DFT results

MgFeO3 (space group R-3)
functional: CHGNet 0.3.0 (machine-learned potential)
cell volume per atom: 10.4 Å3/atom

6H-silicon carbide (space group P6_3mc)
functional: DFT-PBE
cell volume per atom: 10.5 Å3/atom
expt.: volume 10.36 Å³/atom (6-layer polytype, diffraction)

Cd2PbSeTe2 (space group Imm2)
functional: DFT-PBEsol
cell volume per atom: 35.7 Å3/atom

ordered In0.5Al0.5N (space group Cm)
functional: PET-OMAD-S (machine-learned potential)
cell volume per atom: 12.8 Å3/atom

BaSrRu2O6 (space group P4/mmm)
functional: DFT-PBE
cell volume per atom: 12.9 Å3/atom

AlGaO3 (space group R3c)
functional: PET-MAD-S 1.6 (machine-learned potential)
cell volume per atom: 9.1 Å3/atom

HfZr2TiO8 (space group C222)
functional: DFT-PBEsol
cell volume per atom: 13.4 Å3/atom

HfNaTeSe (space group R3m), at 8 GPa
functional: DFT-PBE
cell volume per atom: 22.2 Å3/atom

rock-salt YN (space group Fm-3m)
functional: DFT-PBE
cell volume per atom: 14.7 Å3/atom
expt.: volume 14.50 Å³/atom (diffraction)

N2ScY (space group I4_1/amd)
functional: DFT-PBE
cell volume per atom: 13.2 Å3/atom

InGaS3 (space group R3c), -1.5% biaxial strain in the (0001) plane
functional: SevenNet-l3i5+D3(BJ) (machine-learned potential)
cell volume per atom: 19.9 Å3/atom

Co4Si4TiV3 (space group Pm), ε_[100] = -1.6%, uniaxial
functional: DFT-PBEsol
cell volume per atom: 11.8 Å3/atom

Fe2NiPt (space group Cmmm), ε_[001] = -1%, uniaxial
functional: DFT-PBE
cell volume per atom: 12.7 Å3/atom

Sc2O2Se (space group I4/mmm), at 3 GPa
functional: DFT-PBEsol
cell volume per atom: 14.1 Å3/atom

CMg2NiTi3 (space group Fd-3m)
functional: DFT-PBE
cell volume per atom: 14.6 Å3/atom

ordered Si0.5Ge2.5P4 (space group Pm)
functional: DFT-r2SCAN
cell volume per atom: 22.8 Å3/atom